DFT results

formula; symmetry; case; theory; remark; calculated band gap [eV]; experiment
Nb-V-Co-Rh compound Nb₃V₃CoRh; R3, #146; -; HISS; -; 0.0; -
MgPb₅Se₃Te₃; P4/mmm, #123; -; HSE; -; 0.6; -
Au-In-Ga compound Au₄InGa₂; -; (10-11) film, film thickness ~11 Å, plane indexed on the ordered lattice, Sn replacing the outermost Ga atoms; HSE; -; 0.0; -
Pd-Ag compound Pd₃Ag₄; Immm, #71; (010) slab, 7.9 Å thin film; GGA-PBEsol; -; 0.0; -
Ta-Ag compound Ta₃Ag₂; Fmmm, #69; -; HSE; -; 0.0; -
cadmium mercury magnesium telluride (Cd₂HgMgTe₄); P1, #1; -; AM05; -; 0.7; -
CoNi4; C2/m; (100) surface, 3.5 Å film; GGA-PBEsol; -; 0.0; -
NiBiSe; P213; (001) surface, 6.1 Å film; HISS; -; 0.6; -
sodium uranium oxide (Na₄UO₅); I4/m, #87; (001) slab, 9.2 Å thin film; HSE; -; 3.9; -
La-Ir-Pd compound La₂IrPd; P2₁/m, #11; (010) slab, 8.7 Å thin film; N12; -; 0.0; -
Mn2Fe2Pd3; Imm2; -; GGA-PBEsol; doubtful; 0.0; -
Hf₃Se₄Te₂; C2/m, #12; sheet, thickness of 2 layers; HSE06+D3; -; 0.6; -
Ir-Pt-Al compound Ir₃PtAl₄; P4/mmm, #123; (110) slab, 6.2 Å thin film; MS-PBEl; -; 0.0; -
Ba3Al2Bi4; C2/m; -; r²SCAN; -; 0.0; -
Ru-Pt compound RuPt; P4/mmm, #123; (110) slab, 11.4 Å thin film; r²SCAN; -; 0.0; -
Ta2Ru5Rh; Amm2; -; SOGGA; -; 0.0; -
Ca-Rh-Bi compound CaRhBi; Pnma, #62; (110) slab, 7.9 Å thin film; HSEsol; -; 0.0; -
titanium sulfide (TiS₂); C2/m, #12; -; r2SCAN-L; doubtful: the gap is so narrow that the bands may be crossed or inverted; 0.1; TiS2 (C6, P-3m1): optical gap = 0.7 eV (298 K, Ti1+xS2, x near 0)
MgLaNiAl; -; (110) film, about 8 Å thick (on the ordered crystal's own axes), with Tl for the outermost Al; N12-SX; -; 0.0; -
beryllium zinc sulfide (BeZnS₂); Pmn2₁, #31; (010) slab, 21.7 Å thin film; HSE; -; 3.9; -
ScZr5Zn4; P4/mmm; (110) surface, 9.2 Å film; GGA-PBEsol; -; 0.0; -
GeNiOsSi₃Y₂; Pm, #6; -; GGA-PBEsol; -; 0.0; -
A15 Fe; Pm-3n, #223; -; PBEsol+DMFT; -; 0.0; Fe (Im-3m): band gap = 0 eV (a metal, no gap)
S₂Se₂TaW; Cm, #8; sheet, thickness of 3 layers; TM; -; 0.0; -
Pt-Al compound PtAl₃; Pnma, #62; (100) slab, 3.4 Å thin film; HSE12s; -; 0.0; -
GaBAs2; P3m1; (11-20) surface, 3.7 Å film; HSE; -; 1.9; -
CaLa2HfO6; P21/c; (010) surface, 9.0 Å film; r²SCAN; -; 3.7; -
Sc-Pd-Ni compound Sc₃Pd₂Ni; P-3m1, #164; -; r²SCAN; -; 0.0; -
CuFSSr; P4/nmm, #129; -; SG4; -; 1.4; band gap = 3.1 eV
As₂Ga₃InP₂(010) surface; Cm, #8; 8.0 Å thin film; r²SCAN; -; 1.4; -
hafnium aluminum arsenide (Hf₆AlAs₂); P-62m, #189; -; r2SCAN+SOC; -; 0.0; -
SrZnIn2Sn; I4mm; (100) surface, 9.5 Å film; HSE12s; -; 0.0; -